Calculated properties

- ordered Na0.5Li0.5TaO3 in R3: DFT-PBE bulk modulus K 107 GPa
- WGeSi in I4mm: DFT-PBEsol bulk modulus K 211 GPa
- Mg2PbAsBr3 in P4/mmm: PET-OMat-S (machine-learned potential) bulk modulus K 38 GPa
- bcc Au: DFT-PBE bulk modulus K 134 GPa [measured: Au (fcc, Fm-3m): bulk modulus 167 GPa (commercial purity)]
- fcc Cu: RPBE bulk modulus K 123 GPa [measured: bulk modulus 140 GPa (cold-drawn)]
- LiMg2 in P-62m: DFT-PBEsol bulk modulus K 30 GPa
- Ge2N2O in Imm2: MACE-MPA-0 (machine-learned potential) bulk modulus K 75 GPa
- Co4HfTaGe4 in Cmmm: MACE-MPA-0 (machine-learned potential) bulk modulus K 192 GPa
- Pd5Co3Ni2 in Cmmm: EAM (force field) bulk modulus K 176 GPa
- GdLuO3 in P3m1: SevenNet-0 (machine-learned potential) bulk modulus K 145 GPa
- BAl3PSbAs2 in Amm2: PET-OMat-S (machine-learned potential) bulk modulus K 74 GPa
- SbTaS4 in P-6m2: DFT (LDA) bulk modulus K 58 GPa
- In3Ga3P4As2 in Cm: PET-OMAD-S (machine-learned potential) bulk modulus K 65 GPa
- 2H-AlN: DFT-PBEsol bulk modulus K 201 GPa [measured: bulk modulus 202 GPa (wurtzite)]
- ordered Mg0.5Hg0.5Te0.25Se0.75 in R3m: DFT-PBEsol bulk modulus K 45 GPa
- Mg4AlSb in R-3m: PET-OMAD-S (machine-learned potential) bulk modulus K 41 GPa
- ThInTe in P4/nmm, on the lattice of ThBiTe: PET-OMat-S (machine-learned potential) bulk modulus K 51 GPa
- GeHf2C2Sn in Imm2: PET-MAD-S 1.6 (machine-learned potential) bulk modulus K 120 GPa
- Ruddlesden-Popper Sr2TiO4 in I4/mmm, at a pressure of 4 GPa: DFT-PBE bulk modulus K 144 GPa
- Mg2Pt in P6222: SevenNet-l3i5 (machine-learned potential) bulk modulus K 77 GPa
- Zn4WO7 in F-43m: PET-MAD-S 1.6 (machine-learned potential) bulk modulus K 154 GPa
- ScN in P63mc, fixed InN cell: DFT-PBEsol bulk modulus K 100 GPa [measured: ScN (Fm-3m): bulk modulus 221 GPa (powder, synchrotron XRD in a diamond anvil cell to 53.9 GPa)]
- Ca3ZnSe4 in Pm-3m: SevenNet-0 (machine-learned potential) bulk modulus K 52 GPa
- VW4Si10 in I4/mmm: PET-OMAD-S (machine-learned potential) bulk modulus K 206 GPa
- BaPdO2 in P4/mmm: DFT-PBEsol bulk modulus K 114 GPa
- Sr6GeN2S in P4/mmm: DFT-PBEsol bulk modulus K 48 GPa
- CoAuCu in P3m1: MACE-MPA-0 (machine-learned potential) bulk modulus K 144 GPa
- cubic TlI: DFT (LDA) bulk modulus K 28 GPa [measured: TlI (Cmcm): bulk modulus 17.1 GPa]
- ordered Sn0.5Si0.5O2 in Cmmm, fixed SnGeO4 cell: DFT-PBE bulk modulus K 127 GPa
- CSi3 in P3m1: PET-MAD-S 1.6 (machine-learned potential) bulk modulus K 114 GPa
- wurtzite InN in P63mc: DFT (r2SCAN) bulk modulus K 140 GPa [measured: bulk modulus 140 GPa (wurtzite, 300 K, adiabatic, derived from measured elastic constants)]
- CuI2 in P42/nmc: rVV10 bulk modulus K 23 GPa